Computed values

low cristobalite (SiO2), (0 0 1) slab, t_film = 15.5 Å; HSE06@PBE; calculated minimum direct band gap 5.850 eV; vs measured: bulk SiO2 (P42/mnm): optical gap 8.75 eV (single crystal, 290 K, optical absorption threshold)